First-principles data

hexagonal ordered In0.5Ga0.5S0.5Se0.5 (P-6m2) was studied in r2SCAN+D3(BJ) (remark: doubtful: it includes the strain energy of another functional's geometry), where its ΔHf equals -0.68 eV atom⁻¹.
hexagonal Co6TiSiGe5 (P6mm) (at 5 GPa) was studied in DFT-PBEsol, where its cell length a equals 4.888 Å, its lattice parameter c equals 7.591 Å, its mass density equals 8.380 g/cm^3, its mean nearest-neighbour distance equals 2.396 Å, its shortest bond length from Co to its first coordination sphere equals 2.358 Å and its longest Co bond length in the first coordination shell equals 2.542 Å.
trigonal TaNb2WC2 (P3m1) (biaxial ε∥ = -2%, (0001) plane) was studied in MACE-MPA-0 (machine-learned potential), where its average volume per atom equals 13.3 A^3/atom.
Within PBE+D3(BJ), 2H-SnS2 (P-3m1) (-1.2% biaxial strain in the (0001) plane) is found to have a lowest optical phonon frequency at Γ (imaginary shown as negative) of 204.4 cm⁻¹ and a one-third of the trace of the high-frequency dielectric tensor of 7.911. In the lab, unstrained SnS2 (P-3m1) shows an electronic permittivity of 5.7 (along c, infrared reflectivity).
trigonal Li2Ag4S3 (P-3m1) was studied in r2SCAN+D3(BJ) (remark: doubtful: it includes the strain energy of another functional's geometry), where its ΔHf equals -0.39 eV atom⁻¹.
TiTaNb2Ru4 (Amm2) was studied in DFT (r2SCAN) (remark: doubtful: it includes the strain energy of another functional's geometry), where its ΔHf equals -0.39 eV atom⁻¹.
Within SCAN, a 2D sheet of molybdenum diselenide (MoSe2) (uniaxial ΔL/L0 = +2% along the in-plane direction orthogonal to a shortest lattice vector) is found to have a lowest optical phonon frequency at Γ (imaginary shown as negative) of 168.9 cm⁻¹.
Within PET-MAD-S 1.6 (machine-learned potential), orthorhombic Si5Ge2CSn2 (Imm2) (at 3 GPa) is found to have an average volume per atom of 20.2 A^3/atom.
wurtzite indium phosphide (applied [11-20]–[1-100] shear of +4.5%) was studied in GW (G0W0 from LDA), where its computed direct band gap equals 0.890 eV. Measurements on InP (P63mc) find a band gap of 1.42 eV (nanostructure, 300 K, photoluminescence).
antifluorite sodium selenide was studied in DFT-PBEsol (remark: doubtful), where its hole effective mass (harmonic mean over directions) equals 0.729 m_e.
Within MACE-MPA-0 (machine-learned potential), rhombohedral ScInO3 (R3c) (biaxial ε∥ = -1%, (10-10) plane) is found to have a lowest optical phonon frequency at Γ (imaginary shown as negative) of 138.1 cm⁻¹.
tetragonal In2SbBi (P4mm) (at 1.5 GPa) was studied in LAK (remark: doubtful), where its mean magnitude of the group velocity on the Fermi surface equals 7.214 10⁵ m/s.
rhombohedral ordered Ga0.5Al0.5As0.5Sb0.5 (R3m) was studied in MS2 (remark: doubtful: it includes the strain energy of another functional's geometry), where its ΔHf equals -0.26 eV atom⁻¹.
Within DFT-PBE, orthorhombic ordered GaP0.75Sb0.25 (Amm2) (+1.5% [100] uniaxial strain, lateral dimensions fixed) is found to have a total energy per atom referenced to zero strain of 1.838 meV atom⁻¹ and a uniaxial stress (+ tensile, − compressive) of 1.831 GPa.
VW2MoSe8 (P3m1) was studied in DFT-PBE, where its magnetic moment per atom equals 0.07 μB per atom.
Within DFT (LDA), hexagonal indium monotelluride (InTe) (P6_3/mmc) (uniaxially strained by -0.8% along [11-20]) is found to have an average volume per atom of 33.6 A^3/atom. In experiments on unstrained InTe (Fm-3m), the volume is 29.22 Å³/atom (diffraction).
Within DFT-PBEsol, orthorhombic ScInGaN3 (Imm2) (biaxial ε∥ = +2.4%, (001) plane) is found to have a total (electronic + ionic) dielectric constant of 12.8.
trigonal TiSn2S2Se4 (P3m1) (uniaxially strained by -2% along [11-20]) was studied in CHGNet 0.3.0+D3(BJ) (machine-learned potential), where its total energy per atom referenced to zero strain equals 1.095 meV atom⁻¹ and its uniaxial stress (+ tensile, − compressive) equals -0.752 GPa.
Within PET-OMAD-S (machine-learned potential), rhombohedral gallium phosphide (GaP) (R-3m) is found to have a total energy per atom referenced to the zinc-blende (B3) structure of 121.2 meV atom⁻¹.
Within DFT-PBEsol, orthorhombic dirhodium phosphide (Rh2P) (Pnma) is found to have a ΔHf of -0.69 eV atom⁻¹.
Within DFT (LDA), HfTiO4 (P-4m2) is found to have an average volume per atom of 10.0 A^3/atom.
rock-salt ZrN (Fm-3m) was studied in PET-MAD-S 1.6 (machine-learned potential), where its average volume per atom equals 12.2 A^3/atom. In experiments on it, the volume is 11.99 Å³/atom (diffraction).
cubic PbHfO3 (Pm-3m) was studied in DFT-PBE, where its total-energy difference E − E_Imma equals 25.70 meV atom⁻¹.
monoclinic RhCoPt2 (C2/m) was studied in SevenNet-l3i5 (machine-learned potential), where its average volume per atom equals 14.5 A^3/atom.